Calculated properties

SrBi2O(BO3)2 (P63) by DFT-HSE06 => computed min. direct gap 4.29 eV
CuTaBr3Cl3 (R3) by DFT-HSE06 => computed min. direct gap 2.13 eV
Li2PdF6 (P-31m) by DFT-HSE06 => computed min. direct gap 4.07 eV
MgInCl3 (R-3) by DFT-HSE06 => computed min. direct gap 3.88 eV
magnesium indium selenide (R-3m) by DFT-HSE06 => computed min. direct gap 1.29 eV
Cs2AlH5 (P4/mmm) by DFT-HSE06 => computed min. direct gap 3.67 eV
Li2LuSbS4 (C2) by DFT-HSE06 => computed min. direct gap 1.24 eV, mass density 4.50 g/cm3, decomposition energy (negative if stable) 22 meV per atom
RbNa5B6O12 (C2) by DFT-r2SCAN => computed min. direct gap 4.71 eV
Al2SnS4 (I4) by DFT-HSE06 => computed min. direct gap 2.74 eV
CuZn2GaS4 (P-42m) by DFT-r2SCAN => computed min. direct gap 1.41 eV
diantimony trioxide (Pccn) by HSE06+D3 => computed min. direct gap 2.73 eV, mass density 6.14 g/cm3, decomposition energy (negative if stable) -20 meV per atom; vs expt.: optical gap = 3.32 eV (taking the transition as direct, at an unstated temperature, by diffuse reflectance, on a powder), density = 5.7 g/cm³ (orthorhombic, approximate)
GeF3 (P21/m) by PBE0 => computed min. direct gap 6.55 eV, mass density 3.22 g/cm3
Ti2GeO6 (C2/m) by DFT-HSE06 => computed min. direct gap 3.87 eV
AgScCr2O8·2H2O (P-1) by DFT-HSE06 => computed min. direct gap 2.79 eV
PbInBr3 (R-3) by DFT-HSE06 => computed min. direct gap 3.22 eV
K2Te2Se (Immm) by DFT-HSE06 => computed min. direct gap 1.40 eV
K2ZnO2 (Ibam) by DFT-r2SCAN => computed min. direct gap 2.67 eV
NH4InBr2 (Pmm2) by r2SCAN+rVV10 => computed min. direct gap 2.26 eV
sodium metaantimonate (Cmcm) by DFT-r2SCAN => computed min. direct gap 2.72 eV; vs expt.: NaSbO3 (ilmenite, R-3): band gap = 3.6 eV
PdZr2S4 (Cm) by DFT-HSE06 => computed min. direct gap 1.07 eV
YBiMoO6 (Pca21) by DFT-HSE06 => computed min. direct gap 3.67 eV, computed Eg^SOC 3.56 eV
MgGa2Br8 (I-4m2) by DFT-HSE06 => computed min. direct gap 3.91 eV
Ta2O3BrCl3 (C2/m) by DFT-HSE06 => computed min. direct gap 3.58 eV
K2Ti6O13 (C2/m) by DFT-HSE06 => computed min. direct gap 4.72 eV, mass density 3.00 g/cm3, decomposition energy (negative if stable) 32 meV per atom